| Crystal | Symmetry | System | Functional | Remark | Result | lab value |
|---|---|---|---|---|---|---|
| Cu2Hf3Zr | Cm | - | SevenNet-l3i5 (machine-learned potential) | doubtful: it relaxed to a cell whose proportions differ from the given one's by over 8% | arithmetic mean of the Voigt and Reuss shear moduli 21.68 GPa; Young's modulus (Voigt–Reuss–Hill average) 60.56 GPa; max. Γ phonon freq. (computed cell) 190.0 cm⁻¹; alloy formation enthalpy from the C2/m parent compounds CuZr₂ and CuHf₂ 4.491 meV/atom | - |
| epsilon-AuSn₂ | - | substitutional In impurity at the Sn site (In(Sn)) (site 1 of 2), 1-in-16 replacement | DFT (PBE) | - | lattice constant a 7.067 Å; cell length b 7.133 Å; lattice parameter c 12.17 Å; average distance from the dopant site to its 4 nearest neighbors 2.879 Å; lattice volume change on a per-atom basis 0.164 % | - |
| Mg₂La₁₂InPb | P1, no. 1 | - | PW91 | - | mean density of states in a window of roughly ±0.4 eV centred on E_F 1.313 states/eV per atom; alloy formation enthalpy from the Cm parent compounds MgLa₆In and MgLa₆Pb -0.731 meV/atom | - |
| CdS | - | (11-20) film, about 8 Å thick, with Se for the outermost S | DFT (PBEsol) | - | ⟨d_NN⟩ 2.516 Å; vertical height h between the lowest and highest atoms 6.837 Å; nearest-neighbour separation between a substitutional atom and the host film 2.556 Å | - |
| InGaTe2 | - | Zn substituting for Ga in a sheet, 1 in 9 | DFT (PBE) | doubtful | net spin magnetisation per cell 0.500 μ_B; maximum local spin moment 0.036 μ_B | - |
| AlInO₃ | R3c, no. 161 | (112̄0) facet, d_slab = 7.8 Å | DFT (PBE) | - | EA 4.84 eV | - |
| CrWN₂ | Pmm2, no. 25 | - | DFT (LDA) | doubtful | mean density of states in a window of roughly ±0.4 eV centred on E_F 0.611 states/eV per atom | - |
| ordered CsCl₀.₅Br₀.₅ | P4/mmm, no. 123 | substitutional S impurity at the Br site (S(Br)), biaxial ε_∥ = +1.2% on (001), doping level 1/8 | DFT (PBEsol) | - | lattice constant a 4.203 Å; lattice parameter c 8.287 Å; average distance from the dopant site to its 14 nearest neighbors 3.868 Å; lattice volume change on a per-atom basis 0.114 % | - |
| A15 niobium-tin | - | neutral Sn-on-Nb antisite defect (Sn(Nb)), 32 atoms/cell | DFT (r2SCAN) | - | mean density of states in a window of roughly ±0.4 eV centred on E_F 0.855 states/eV per atom | - |
| HgZnSeTe | R3m, no. 160 | substitutional Cu impurity at the Zn site (Cu(Zn)), 1-in-7 replacement | hybrid DFT (HSE06) | - | calculated HOMO-LUMO energy gap ΔE_HL 0.000 eV; maximum local spin moment 0.169 μ_B | - |
| gamma-silicon nitride | Fd3̄m, no. 227 | substitutional In impurity at the Si site (In(Si)) (6-fold site), 1-in-12 replacement | MACE-MPA-0 (machine-learned potential) | - | energy of substitution 5.37 eV | - |
| Sn2S3Se | P-1 | neutral Se interstitial, 24-atom cell | HSE03 | - | calculated HOMO-LUMO energy gap ΔE_HL 0.117 eV | - |
| Pt (platinum) | - | (001)-cut slab, thickness ≈ 10 Å, Ni substituted for the outermost Pt | DFT (LDA) | - | magnetic moment per atom 0.56 μ_B/atom | - |
| NiSi₂ (nickel disilicide) | Fm3̄m, no. 225 | (1 1 0) facet, d_slab = 9.6 Å | DFT (r2SCAN) | - | γ_surf 1.28 J/m^2 | - |
| Ta₂GaC MAX phase | - | (101̄0) facet, d_slab = 10.7 Å | DFT (PBEsol) | - | ⟨d_NN⟩ 2.291 Å; film thickness (nucleus to nucleus) 9.491 Å; minimum interatomic distance 2.119 Å | - |
| hexagonal-diamond germanium | - | - | Tersoff (force field) | - | cell volume per atom 22.6 Å³ per atom | Ge (Fd-3m): volume = 22.64 Å³/atom (298 K, diffraction) |
| Fe₂InSb | P2₁, no. 4 | (1 0 0) facet, d_slab = 5.0 Å | DFT (PBEsol) | - | E_vac − E_F 4.31 eV | - |
| ordered Sb₂Se₀.₅Te₂.₅ | C2/m, no. 12 | - | HSEsol | - | calculated min. direct gap 0.180 eV | - |
| CdPbSeTe | P3m1 | (11-20) surface, 4.6 Å film | DFT (PBE) | - | EA 3.09 eV | - |
| ordered W₀.₆Mo₀.₄ | Fmmm, no. 69 | (0 1 0) facet, d_slab = 4.5 Å | SevenNet-l3i5 (machine-learned potential) | - | γ_surf 2.90 J/m^2 | - |
| LiSr₃IrO₆ | R3̄c, no. 167 | - | MACE-MPA-0 (machine-learned potential) | - | cell volume per atom 14.1 Å³ per atom | - |
| GaAlNP | R3m | Zn substituting for Al, 1 in 7 | RPBE | - | calculated HOMO-LUMO energy gap ΔE_HL 0.000 eV | - |
| ordered Ta₀.₂₅Nb₀.₇₅P | Cm, no. 8 | - | DFT (PBEsol) | - | enthalpy of formation -1.09 eV/atom | - |
| PbBrI | R3m, no. 160 | freestanding sheet, number of layers: 2 | r2SCAN+rVV10 | - | calculated bandgap 2.93 eV | - |